First-principles data

## AlCl3, two-dimensional crystal
HSE06@PBE results
electron affinity: 1.79 eV

## MgZnO2 [Pmc21], +2% uniaxial strain along [100]
r2SCAN meta-GGA results
lowest optical phonon at the zone centre (negative if imaginary): 103.4 cm⁻¹
mean electronic relative permittivity: 3.401
long-wavelength refractive index (mean over directions): 1.844

## zinc-blende Si0.5Ge0.5 [F-43m]
DFT-LDA results
shear modulus (Hill average): 59.50 GPa
Young's modulus (Hill average): 144.6 GPa
elastic constant C11: 143.8 GPa
elastic constant C12: 55.12 GPa
elastic constant C44: 72.47 GPa

## ordered W0.5Mo0.5Se2, two-dimensional crystal
DFT (PBE) results
ionization potential: 5.21 eV

## zinc-blende ZnS [F-43m], -2.4% biaxial strain in the (001) plane
HSE06@PBE results
calculated smallest direct gap: 3.176 eV
measured: unstrained ZnS (zincblende, F-43m): band gap 3.54 eV (300 K, direct)

## Al3PAs2 [Imm2], uniaxial [100] strain of +2%, laterally clamped
GW (G₀W₀@PBE) results
calculated smallest direct gap: 2.368 eV

## IrNi7Si8 [Cm], (001)-plane biaxial strain: +3%, cell clamped out of plane
DFT (PBEsol) results
remark: doubtful
energy relative to the unstrained cell: 28.11 meV/atom

## ordered Sn0.5Si0.5O2 [Pmn21], (100)-plane biaxial strain: +1.5%, cell clamped out of plane
DFT-LDA results
calculated smallest direct gap: 1.543 eV

## spinel Ni3S4, -1.5% uniaxial strain parallel to [111]
PET-OMat-S (machine-learned potential) results
volume: 14.9 Å³ per atom
measured: unstrained Ni3S4 (Fd-3m): volume 15.10 Å³/atom (diffraction)

## MnO2 [P42/mnm], at the lattice parameters of PtO2
DFT-LDA results
density of states at the Fermi level: 0.569 states/eV per atom
spin polarisation near the Fermi level: 99.69 %
largest spin moment on one atom: 2.947 μB
measured: unstrained MnO2 (P42/mnm): ordered moment 2.34 μB (for Mn)

## Ga3PAs2 [I-4m2]
DFT (PBE) results
elastic Debye temperature: 354.0 K

## Sr2AsF [P4/mmm], (001) biaxial strain, ε = -2%
DFT-LDA results
remark: without LO-TO splitting
top optical phonon: 302 cm⁻¹

## PbZnO2 [P4mm], -1.2% uniaxial strain parallel to [110]
rev-vdW-DF2 results
volume: 16.4 Å³ per atom

## PdAuSn8 [C222], (010) biaxial strain, ε = -1.6%
DFT (PBEsol) results
density of states within about 0.2 eV of the Fermi level: 0.382 states/eV per atom
mean in-plane stress, positive in tension: -1.494 GPa

## Ba2FeSn2O7 [P-421m]
PBE+U results
volume: 19.1 Å³ per atom

## Ca2Zn3Se2Te3 [R3m]
PET-OMAD-S (machine-learned potential) results
volume: 30.3 Å³ per atom

## CdTiPAs [R3m], +2% biaxial strain in the (0001) plane
DFT (PBEsol) results
remark: without LO-TO splitting
top optical phonon: 422 cm⁻¹

## HfSiC2 [P63mc], at 10 GPa
DFT (PBEsol) results
lowest optical phonon at the zone centre (negative if imaginary): 33.61 cm⁻¹

## ordered In0.75Al0.25As0.75Sb0.25 [Pmm2]
r2SCAN+rVV10 results
calculated smallest direct gap: 0.429 eV

## TiV2NbO8 [Cmmm], -1% uniaxial strain parallel to [100]
CHGNet 0.3.0 (machine-learned potential) results
volume: 10.9 Å³ per atom

## WSbCl [P-6m2]
r2SCAN meta-GGA results
calculated band gap: 0.00 eV

## TaMoP2Cl2 [P-6m2], at 2 GPa
PBE+D3(BJ) results
volume: 16.8 Å³ per atom

## NiCu4Al5 [C2/m]
DFT (PBE) results
density of states within about 0.2 eV of the Fermi level: 0.247 states/eV per atom

## ordered Sn0.5Si1.5GeC [Cm]
PET-OMat-S (machine-learned potential) results
shear modulus (Hill average): 64.55 GPa
Young's modulus (Hill average): 159.6 GPa

## GeSc2Te4 [R-3m]
DFT-LDA results
remark: doubtful: it includes the strain energy of another functional's geometry
energy of formation: -0.26 eV per atom

## ordered Ta0.5Nb0.5C [P3m1]
AM05 results
remark: doubtful: it includes the strain energy of another functional's geometry
energy relative to the P-3m1 structure: -2.02 meV/atom

## NiHgAl4 [R-3m]
MACE-MPA-0 (machine-learned potential) results
volume: 17.7 Å³ per atom

## wurtzite GaN, at 1.5 GPa
DFT (PBE) results
calculated smallest direct gap: 1.634 eV
measured: GaN (2H, P63mc) at ambient pressure: band gap 3.4 eV

## ReO3-type WO3, -2% uniaxial strain parallel to [110]
DFT (PBE) results
volume: 13.9 Å³ per atom
measured: unstrained WO3 (P21/c): volume 13.22 Å³/atom (diffraction)

## cubic Na3SbS4
DFT (PBEsol) results
volume: 22.4 Å³ per atom
measured: Na3SbS4 (P-421c): volume 23.39 Å³/atom (diffraction)

## Re2Al [I4/mmm]
AM05 results
density of states within about 0.2 eV of the Fermi level: 0.444 states/eV per atom
mean Fermi velocity: 4.899 10⁵ m/s
Drude plasma energy (mean over directions): 4.872 eV
Drude plasma energy (in the basal plane): 5.112 eV
Drude plasma energy (along c): 4.352 eV
resistivity times mean free path, ρλ (mean over directions): 11.90 10⁻¹⁶ Ω m²

## ordered TaAs0.5P0.5 [P-6m2], P-6m2 ordering, 25% unlike pairs
DFT (PBE) results
volume: 16.8 Å³ per atom